## cubic Al1 Ga3 P4 (P-43m), -3% biaxial strain in the (001) plane
PBE+D3(BJ) results
E(ε) − E(0): 16.61 meV per atom
mean in-plane stress σ∥ (positive = tensile): -4.411 GPa

## monoclinic Ge2 Hf1 Si2 Ti2 Zr1 (Pm), -2% biaxial strain in the (100) plane
GGA-PBE results
mean density of states in a window of roughly ±0.4 eV centred on EF: 0.396 states/eV per atom
E(ε) − E(0): 10.68 meV per atom
mean in-plane stress σ∥ (positive = tensile): -5.061 GPa

## rhombohedral Al1 O3 Sc1 (R3m), +2% uniaxial strain along [11-20]
GGA-PBEsol results
lattice parameter a: 3.206 angstrom
c-axis length: 17.35 angstrom
mass per unit volume: 3.819 g/cm^3
mean nearest-neighbour (NN) spacing: 1.908 angstrom
min. Al–1NN distance: 1.856 angstrom
first-shell Al bond distance (max.): 1.895 angstrom
measured: unstrained Al1 O3 Sc1 (perovskite, Pnma): density = 4.28 g/cm³

## monoclinic In3 S1 Se1 Te1 (Cm), +1% biaxial strain in the (100) plane
PET-MAD-S 1.6+D3(BJ) (machine-learned potential) results
cell volume per atom: 31 A^3/atom

## Ge1 O1, 2D form
GGA-PBE results
ionization potential: 5.4 eV

## LuAlTa2O8 (P2)
GGA-PBE results
cell volume per atom: 12 A^3/atom

## HfO2 (P42/nmc), +1.6% biaxial strain in the (001) plane, other dimensions held
GGA-PBE results
E(ε) − E(0): 9.967 meV per atom
mean in-plane stress σ∥ (positive = tensile): 8.856 GPa

## chalcopyrite AgInSe2 (I-42d), -1% biaxial strain in the (001) plane
PET-OMat-S (machine-learned potential) results
remark: without LO-TO splitting
ω_max(Γ): 193 cm⁻¹
measured: unstrained AgInSe2 (I-42d): highest zone-centre phonon = 219 cm⁻¹ (single crystal, polarised far-infrared reflectivity at room temperature)

## trigonal Si5 Sn7 (P3m1)
LAK results
mean density of states in a window of roughly ±0.4 eV centred on EF: 0.137 states/eV per atom

## orthorhombic Hf1 O8 Zr3 (Pmm2), +1% biaxial strain in the (001) plane
GGA-PBE results
first-shell Zr bond distance (max.): 2.092 angstrom
perpendicular strain ε⊥ along the (001) normal: -0.406 %

## hexagonal La2 O3 (P6/mmm), started as P-62m
GGA-PBE results
lowest q = 0 optical phonon frequency ν_opt (minus sign if imaginary): 61.75 cm⁻¹
one-third of the trace of the high-frequency dielectric tensor: 3.679
measured: La2 O3 (P-3m1): electronic permittivity = 4 (from refractive index squared)

## beta-Cr2N (P-31m)
r2SCAN+rVV10 results
mean density of states in a window of roughly ±0.2 eV centred on EF: 0.972 states/eV per atom

## δ′-NbN (P63/mmc), -2% biaxial strain in the (10-10) plane
PET-OMAD-S (machine-learned potential) results
cell volume per atom: 10 A^3/atom
measured: unstrained NbN (P63/mmc): volume = 10.55 Å³/atom (diffraction)

## C, sheet, +0.8% biaxial strain in its plane
WC results
remark: without LO-TO splitting
ω_max(Γ): 1542 cm⁻¹

## trigonal C2 Nb3 V1 (P3m1), +4.5% shear strain between [1-100] and [11-20]
GGA-PBE results
E(ε) − E(0): 10.82 meV per atom
shear stress τ: 5.897 GPa

## hexagonal As2 Ga3 P1 (P63mc)
GFN1-xTB (tight binding) results
E_rel (reference: P3m1 ordering, 17% unlike pairs): -2.566 meV per atom

## layered LiNiO2 (R-3m), -1.5% biaxial strain in the (0001) plane
GGA-PBE results
lattice parameter a: 2.853 angstrom
c-axis length: 14.34 angstrom
mass per unit volume: 4.814 g/cm^3
mean nearest-neighbour (NN) spacing: 2.000 angstrom
min. O–1NN distance: 1.963 angstrom
first-shell O bond distance (max.): 2.112 angstrom
measured: unstrained LiNiO2 (layered, R-3m): density = 4.7 g/cm³; unstrained LiNiO2 (α-NaFeO2 type, R-3m): a = 2.878, c = 14.19 Å

## trigonal Cd1 Hg1 S2 (P3m1), +1.6% biaxial strain in the (10-10) plane
PET-MAD-S 1.6 (machine-learned potential) results
remark: without LO-TO splitting
ω_max(Γ): 285 cm⁻¹

## tetragonal Al2 As2 Ga1 P1 (I-4m2), +3% biaxial strain in the (001) plane
GGA-PBE results
lattice parameter a: 4.128 angstrom
c-axis length: 16.44 angstrom
mass per unit volume: 3.610 g/cm^3
mean nearest-neighbour (NN) spacing: 2.466 angstrom
min. Ga–1NN distance: 2.505 angstrom
first-shell Ga bond distance (max.): 2.505 angstrom

## Zr2TiPdSi4 (Pm), +1.2% biaxial strain in the (010) plane
r2SCAN meta-GGA results
lattice parameter a: 5.097 angstrom
length of lattice vector b: 3.669 angstrom
c-axis length: 7.296 angstrom
mass per unit volume: 5.466 g/cm^3
mean nearest-neighbour (NN) spacing: 2.514 angstrom
min. Zr–1NN distance: 2.686 angstrom

## monoclinic K2 La1 Lu1 S4 (C2/m)
GGA-PBE results
remark: doubtful
average electron effective mass: 0.66 m_0

## tetragonal K1 La1 O6 Sn2 (P4/mmm)
optB86b-vdW results
average electron effective mass: 0.22 m_0

## rhombohedral Ba1 Pb1 S2 (R-3m), -3% uniaxial strain along [11-20]
GW (G0W0 from PBE) results
calculated smallest direct gap: 2.501 eV

## Re2Se3Te (P3m1)
DFT-LDA results
net magnetic moment μ: 0.0 μ_B/atom